Calculated properties

crystal  symmetry  case  functional  remark  result  lab value
perovskite MgKF₃  -  -  PBE+D3(BJ)  doubtful  hole mass (harmonic mean over directions) 2.519 m_e  -
Sn₂AuCu₅  Amm2, no. 38  -  DFT-r2SCAN  -  lattice constant a 4.282 Å; lattice constant b 5.720 Å; lattice constant c 9.808 Å  -
Ga5PAs4  R3m  (11-20) surface, 4.0 Å film  WC  -  electron affinity 3.55 eV  -
SnCdAsP  I2₁2₁2₁, no. 24  -  DFT-r2SCAN  -  formation energy -0.19 eV per atom  -
TiSi₃O₈  C222, no. 21  -  PW91  -  volume 9.6 Å³ per atom  -
Cd2V2O7  C2/m  (110) surface, 10.9 Å film  PET-OMat-S (machine-learned potential)  -  surface energy 0.36 J/m²  -
ordered W₀.₅Mo₀.₅S₂  Cm, no. 8  sheet, 2-layer-thick film  r2SCAN+D3(BJ)  doubtful  electron affinity 4.24 eV  -
MoS₂  -  neutral S(Mo) center in a sheet, in-plane strain εxx = εyy = +1.5%, 36 atoms per cell  DFT-PBE  -  calculated widest gap near the Fermi level 0.590 eV; calculated gap between filled and empty levels 0.590 eV  -
Ga₂AlIn₃P₃As₃  P31m, no. 157  (101̄0)-oriented surface, film 12.3 angstroms in thickness  PET-OMAD-S+D3(BJ) (machine-learned potential)  -  surface energy 0.75 J/m²  -
MoSi2-type CuHf₂  -  (110)-oriented surface, film 4.4 angstroms in thickness  SevenNet-l3i5 (machine-learned potential)  -  surface energy 1.30 J/m²  -
Ni₂SiO₄ spinel  -  -  DFT (LDA)  -  largest spin moment on one atom 1.535 μB  Ni2SiO4 (Pnma): ordered moment = 2.08 μB (for Ni, the larger of two sites' moments, at 2 K, by neutron diffraction, on a powder)
Au  Im3̄m, no. 229  neutral Oᵢ center, 32-atom host supercell  r2SCAN+D4  -  density of states within about 0.4 eV of the Fermi level 0.280 states/eV per atom  -
ZrHfSeS₃O₂  -  sheet, with -2% equibiaxial strain applied in the sheet plane  DFT-HSE06  doubtful  ionization energy 5.59 eV  -
Heusler InMnNi₂  -  (110)-oriented surface, film 6.4 angstroms in thickness  DFT-PBEsol  -  work function 4.41 eV  -
ZrTiH2  Pmmm  neutral Zr vacancy, 32-atom cell  DFT-PBEsol  -  mean outward shift of the defect site's first shell of neighbours -0.216 Å; largest shift of a host atom 0.299 Å  -
3C-SiC  F4̄3m, no. 216  -  DFT-PBE  -  lattice constant a 4.388 Å  a = 4.36 Å (3C, 300 K)